MgEu2H6 (#164), low: 30, high: 60, field: 5
functional: UppASD
temperature-averaged magnetocaloric entropy change (30–60 K, 0–5 T): 12.1 J/(kg K)
−ΔSM^max (μ_0ΔH = 5 T): 21.0 J/(kg K)
Curie temperature from Monte Carlo simulations: 61 K
expt.: Curie temperature = 31.6 K